Experiment gives CdGa2O4 (Fd-3m) a band gap of 3.5 eV (powder, diffuse reflectance). According to LDA, cadmium gallate (CdGa₂O₄) (Ama2, #40) has a calculated widest gap near the Fermi level of 1.015 eV and a calculated gap between filled and empty levels of 1.015 eV.
At the r²SCAN level, a neutral Na vacancy (site 1 of 5) in Na4NiTeO6 (P-1) (48-atom cell) shows a mean outward shift of the defect site's first shell of neighbours of 0.085 Å and a largest shift of a host atom of 0.187 Å.